DFT results

With rev-vdW-DF2//r2SCAN+rVV10, we obtain for the reaction Ru(EtCp)2 → C14H17Ru* + H* (by C-H scission; Ru(EtCp)2 = bis(ethylcyclopentadienyl)ruthenium) at a full inhibitor layer of pivalic acid (bound by tBuCOOH → C5H9O2* + ½ H2; 3.4 per nm²) on bare Cu(111) (1.48 nm² cell) (remark: not checked against measurements; an unconfirmed saddle; the inhibitors move aside, over an unknown barrier) a TS energy relative to separated reactants of 1.94 eV, an activation barrier from the adsorbed state of 2.43 eV and a ΔE‡ shift of the TS level by the inhibitor (inhibited − uninhibited, best site on each) of 1.60 eV.

With r2SCAN+rVV10, we obtain for wurtzite Al0.75Sc0.25N doped with 4.17% La on the cation sites (stress-free, one quasi-random Al34Sc12La2N48 cell, lowest unconstrained path found for polarization reversal in 48 formula units) (remark: not checked against measurements) a polarization switching barrier of 70.0 meV per formula unit.

Calculations on Ru at the coincidence interface of Mo(001) with TiN(001) (most stable site, one solute atom per 0.79 nm², matched at 8:9 surface cells, rotated by 45°, TiN strained by -0.7% and -0.7%) with r2SCAN meta-GGA (remark: an idealized interface, with no sites tried inside the TiN) yield a nearest Ti neighbour distance from the Ru solute of 2.39 Å, a nearest Mo neighbour distance from the Ru solute of 2.63 Å, a q_Bader of the Ru solute of -1.08 e, a μ_Hirshfeld(Ru solute) of 0.00 μ_B and a V_Vor(Ru solute) of 14.9 Å^3.

Calculations on an O atom (neighbours Ga at 1.82 Å (which has 4 O), Ga at 1.87 Å (3 O), Ga at 2.03 Å (5 O); 3.07 Å from the defect) at an O vacancy (charge +1; the missing O was bonded to 3 Ga; nearest metals Ga at 1.7 Å, Ga at 1.9 Å, Ga at 2.3 Å, In at 3.5 Å and Ga at 3.7 Å) in a-In-Ga-O (cation ratio In:Ga = 1:5) with r2SCAN meta-GGA (remark: not checked against measurements; a learned potential made the glass; this form is never the stable one in HSE06) yield a Fermi contact coupling A_iso of ¹⁷O of -26.8 MHz, a ¹⁷O hyperfine coupling Axx (smallest-magnitude principal value) of -12.8 MHz, a principal value of A(¹⁷O) with the second-largest magnitude of -13.2 MHz and a largest-magnitude principal component of the oxygen-17 hyperfine interaction of -54.5 MHz.

With PBE0-D3(BJ)/SMD//B3LYP-D4 with 12 explicit outer waters, we obtain for the aqueous equilibrium [TiOF4]²⁻ + HF ⇌ [TiF5(OH)]²⁻ (remark: not checked against measurements, and ωB97M-V/SMD's mean absolute error on binding constants is 1.8 log units) a base-10 logarithm of the equilibrium constant at 25 °C of 4.6.

With r2SCAN-D4//ωB97X-D3(BJ), we obtain for the gas-phase electron–ReS2 collision process yielding the ReS⁺ fragment ion, a neutral S atom and 2 free electrons (remark: not checked against measurements) a thermodynamic threshold (T = 0 K) of 13.34 eV.

With detailed balance with unit sticking on optB88-vdW//rev-vdW-DF2, we obtain for NbF4 adsorbed on Si-terminated NbSi2(10-12) (remark: the same calculation in rev-vdW-DF2 missed its lab check on binding energies; some starts fell apart, so it may be short-lived) a log10 of the desorption rate constant in s⁻¹ at 200 °C of -5.1, a log10 of the desorption rate constant in s⁻¹ at 300 °C of -1.2 and a log10 of the desorption rate constant in s⁻¹ at 400 °C of 1.5.

Calculations on Gd-doped tetragonal (P42/nmc) ZrO2 with Gd on 6.25% of cation sites and compensating vacancies on 1.56% of O sites (clamped to the polar phase's (001) plane at +3% biaxial strain, in its own lowest orientation, one quasi-random Zr30Gd2O63 cell) with DFT (PBEsol) (remark: the same calculation in r2SCAN+rVV10 missed its lab check; the tetragonal cell is distorted, and is tetragonal only on average) yield a ⟨ε^S⟩, static relative permittivity of 31.1, a strain-clamped static relative permittivity normal to the film, fourfold axis perpendicular to the film normal of 30.9, an ε_min^S (static, smallest principal value) of 19.4, an intermediate principal static dielectric constant at constant strain of 30.6 and a largest principal static dielectric constant at fixed strain of 43.3.

Calculations on a gain peak (mostly the bend of OH bonded to two Al and Hf) in the infrared difference spectrum (after less before, reacting groups only, field normal to the surface, 20 cm-1 line width) of the step O-H* + Hf(MeCp)2Me(OMe) → O-Hf(MeCp)2(OMe)* + CH4 on hydroxylated α-Al2O3(0001), with 15.3 bridging OH per nm² (1.4 nm² cell) with r2SCAN+rVV10 (remark: such values missed their lab check in r2SCAN+rVV10; the product may have lower forms) yield a harmonic wavenumber of 1085 1/cm.

With r2SCAN meta-GGA, we obtain for a Ga atom (with a share of the trapped electrons; neighbours O at 1.85, 1.86 and 1.95 Å; nearest metal In at 2.62 Å; 1.54 Å from the defect) at an O vacancy (charge 0; the missing O was bonded to 2 In and 1 Ga; nearest metals Ga at 1.5 Å, In at 1.8 Å, In at 2.4 Å, Zn at 3.2 Å and Zn at 3.2 Å) in amorphous InGaZnO4 generated with a cooling rate of 3 K/ps (remark: a learned potential made the glass) a change in atomic-sphere s occupancy Δns (same atom, with the defect minus without) of 0.09.

With scalar-relativistic r2SCAN, we obtain for a two-atom system of uncharged Kr and Hg in free space (lowest electronic state found, relative to the separate atoms) (remark: not checked against measurements) a pair potential V(r) at r = 2.4 Å of 1.710 eV, a pair potential V(r) at r = 2.6 Å of 0.906 eV, a pair potential V(r) at r = 2.8 Å of 0.466 eV, a pair potential V(r) at r = 3 Å of 0.226 eV, a pair potential V(r) at r = 3.25 Å of 0.078 eV and a pair potential V(r) at r = 3.5 Å of 0.016 eV.

With optB88-vdW//rev-vdW-DF2, we obtain for BH3* → BH2* + H* on Mo(110) precovered with 23.2 B/nm² (1.12 nm² cell) (remark: the same calculation in rev-vdW-DF2 missed its lab check on clean surfaces' barriers; an adsorbed state may be short-lived) a reverse activation barrier from the separately adsorbed products of 0.47 eV.

Calculations on PCl3 adsorbed on Si(100)-(2×1) with H-Si-Si-H surface dimers (one H per dimer atom) (1.18 nm² cell) with r2SCAN+rVV10 (remark: not checked against measurements) yield a molecular E_ads, negative for exothermic adsorption of -0.32 eV.

With ωB97M-V//ωB97X-D3(BJ), we obtain for the gas-phase ligand exchange Al(N(CH3)2)3 + BH3 → AlH(N(CH3)2)2 + BH2N(CH3)2 (remark: not checked against measurements) a heat of reaction ΔH at 298 K of -91.8 kJ mol⁻¹, a reaction Gibbs energy ΔrG at 100 °C and 1 bar of -101.9 kJ mol⁻¹, a reaction Gibbs energy ΔrG at 200 °C and 1 bar of -105.1 kJ mol⁻¹, a reaction Gibbs energy ΔrG at 300 °C and 1 bar of -108.2 kJ mol⁻¹ and a reaction Gibbs energy ΔrG at 400 °C and 1 bar of -111.4 kJ mol⁻¹.

Calculations on a lone Mo adatom on 3% biaxially compressed Ru(0001) with r2SCAN+rVV10 yield a nearest-neighbour distance to Ru at the saddle point for the most facile hop of 2.26 Å, a transition-state height above the clean surface's topmost atom, for the lowest-barrier hop of 1.84 Å, a q_Bader at the saddle point of the easiest hop of 0.52 e and an unsigned Hirshfeld spin moment of the adatom in the transition state for the easiest hop of 0.00 μ_B.

With r2SCAN+rVV10, we obtain for initially bare rutile-phase SnO2(110) with O replaced by Cl (2 Cl per O) at an areal density of 4.7 O nm⁻² (1.29 nm² cell) (remark: sensitive to the slab's thickness) an E_vac(modified) − E_vac(unmodified), each relative to the potential deep in the slab of 0.29 eV.

Calculations on SiHN(CH3)2 adsorbed on Si-terminated tetragonal WSi2(112) with r2SCAN+rVV10//rev-vdW-DF2 (remark: the same calculation in rev-vdW-DF2 missed its lab check; the surface itself rearranges) yield a formation energy (gas-phase reference states: CH4, NH3, SiH4, H2) of 0.35 eV.

With r2SCAN meta-GGA, we obtain for Cu7Cd4As (Pnnm) (axes c < a < b) a lattice parameter a of 7.122 Å, a b-axis lattice constant of 9.846 Å and a c lattice constant of 5.066 Å. As measured, it has a = 7.125, b = 9.883, c = 5.09 Å (293 K, diffraction, on the paper's own axes).

With PBE0-D3(BJ)//ωB97X-D3(BJ), we obtain for the gas-phase DI process e⁻ + SiCl2(SH) → 2e⁻ + SiCl2⁺ + SH (remark: not checked against measurements) a thermodynamic threshold (T = 0 K) of 11.65 eV.

Calculations on one Sb adatom on free-standing monolayer 1H-MoS2 with a 21.8° pentagon-heptagon tilt boundary containing Mo-Mo bonds (where it lands, in a periodic sheet of 120 atoms) with HSE06+rVV10 on r2SCAN+rVV10 geometries (remark: the cell has a second, opposite boundary) yield a HOMO energy relative to the vacuum level on the atom's side of -5.68 eV and an E_LUMO − E_vac (atom side) of -4.94 eV.

With RPBE on r2SCAN geometries, we obtain for one impact of a neutral 35 eV Ar atom on amorphous SiO2 with 1.4 free OH per nm² (incident along the normal, aimed at a point 0.1 Å from the highest Si atom, on a line that passes 1.28 Å from O at the top and 1.96 Å from H 0.1 Å above the top, slab at 0 K, at the moment of the greatest force on the projectile) (remark: not checked against measurements; one trajectory, not a mean; a learned potential made the glass) a PE vs. resting slab + distant projectile of 16.98 eV.

With r2SCAN ΔSCF on r2SCAN+rVV10 geometries, we obtain for a surface Zn atom (bonded to 3 O, and to O of the adsorbate; 0.1 Å below the adsorbate-free surface's top heavy atom) beside the adsorbed product of the step MoO2Cl2 → MoO2Cl* + Cl* on clean (10-10) surface of wurtzite ZnO (coverage 0.75 per nm²) (remark: its lab check passed, but had no case like this; the product may have lower forms) a Zn 2p3/2 relative binding energy (substrate line set to zero) of 0.19 eV, an initial-state contribution to the substrate-referenced zinc 2p3/2 binding-energy shift of 0.18 eV and a ΔBE_final(Zn 2p3/2) vs. substrate peak of 0.01 eV.

Calculations on the (0001) intrinsic stacking fault with ...ABABCACA... stacking in GaN (P6_3mc) (under 2% compressive biaxial strain in the plane) with LDA on r2SCAN geometries yield a change in electron potential energy across the fault in the direction of the cation face of -0.118 eV.

Calculations on gaseous Ru(allyl)I(CO)2 (name: (allyl)dicarbonyliodoruthenium) with PBE0-D3(BJ)//ωB97X-D3(BJ) (remark: not checked against measurements; probably a little low, as the bonds to iodine come out too short) yield a vertical electron affinity of 1.52 eV and an anion vertical detachment energy of 2.70 eV.

Calculations on CH3CH2OH* → CH3CHOH* + H* on Rh(111) precovered with 6.0 Cl/nm² (1.01 nm² cell) with optB88-vdW//rev-vdW-DF2 (remark: not checked against measurements) yield a ΔE_rxn (species adsorbed separately) of 0.35 eV.

With r2SCAN meta-GGA, we obtain for an O atom (of a hydroxyl; neighbours Zn at 1.92 Å (which has 4 O), In at 2.28 Å (6 O), In at 2.33 Å (5 O); H at 0.991 Å; 0.99 Å from the defect) at interstitial H (charge -1; as a hydroxyl; nearest metals Zn at 2.4 Å, Zn at 2.5 Å, In at 2.6 Å, In at 2.8 Å and In at 3.0 Å) in amorphous 2:1:1 indium-gallium-zinc oxide (remark: not checked against measurements; a learned potential made the glass; metals trap two of the electrons, and in HSE06 such forms are almost never as stable as charge +1; without the cell's charged background, about 0.2 eV higher per unit of positive charge; with the core hole its sign may differ) an O 1s binding energy shift without final-state effects, relative to the O average in the defect-free film of 0.68 eV and an initial-state chemical shift of the O 1s XPS binding energy from the same atom's defect-free value of -0.35 eV.

Calculations on Co/Si-terminated CoSi(100) with one Co atom 0.9 Å below the surface replaced by Cu with RPBE on rescaled rev-vdW-DF2 geometries (remark: the same calculation in rev-vdW-DF2 missed its lab check on pure metals; the clean slab may be magnetic) yield a reaction energy for substituting Cu for Co, consuming solid Cu and forming ferromagnetic solid Co of 0.86 eV.

Calculations on a vacancy of In next to interstitial H in zinc-blende InP (F-43m) (charge -2, C3v symmetry, local vibrational mode: the 2nd highest of 3, a bend or wag of H across its bond to P, 2-fold degenerate) with r2SCAN meta-GGA yield a kinetic energy distribution (KED) fraction for the H atom in the defect of 0.94 and a squared amplitude of the normalized mass-weighted eigenvector on a P atom 1.42 Å from the defect H of 0.06.

Calculations on Ge on Si's site next to a vacancy of N in β-Si3N4 (P63/m) (on the N site with 3 Si neighbours at a mean 1.74 Å, net spin 0 μB at charge +1 and 1 μB at charge 0, in a metastable form at charge 0) with r2SCAN + one-dimensional multiphonon theory with HSE06 coupling (remark: other routes probably dominate; such values missed their lab check badly, and real capture can be far faster) yield a direct nonradiative multiphonon hole capture cross section at T = 300 K, initial charge state 0 of 1.5e-23 cm².

With HSE06 hybrid DFT, we obtain for the tetragonal polymorph of Hf0.5Zr0.5O2 (P42/nmc) with 6.25% of its cation sites taken by Lu and 6.25% by Ta (stress-free, one quasi-random Hf14Zr14Lu2Ta2O64 cell) (remark: the same calculation in r2SCAN+rVV10 missed its lab check; the tetragonal cell is distorted, and is tetragonal only on average; linear only in small fields) a ⟨ε^S⟩, static relative permittivity of 44.9, an ε_min^S (static, smallest principal value) of 19.4, an intermediate principal static dielectric constant at constant strain of 54.7 and a largest principal static dielectric constant at fixed strain of 60.5.

With DFT (PBEsol), we obtain for perovskite SrTiO3 with 3 Ba for Sr in 4 formula units (lowest arrangement found, (110) film at +2% biaxial strain, space group Pm, pseudocubic axes a ≤ b, single domain at 0 K and fixed strain) (remark: the same calculation in r2SCAN+rVV10 missed its lab check; for one orientation of the dopants; the cell is polar, so this may be a frozen ferroelectric's response; omits the quantum motion that keeps real SrTiO3 non-polar) an avg. static dielectric constant κ of 49.7, a through-thickness static relative permittivity of 59.1, an a-axis static dielectric constant of 55.0, a static dielectric tensor component εbb of 55.0 and a static dielectric constant along c of 39.1.

With ωB97M-V//ωB97X-D3(BJ), we obtain for gaseous RuH2F⁺ (quintet, rearranged, cation of: fluorodihydridoruthenium) an electronic energy of the triplet state with respect to the quintet state of 0.15 eV.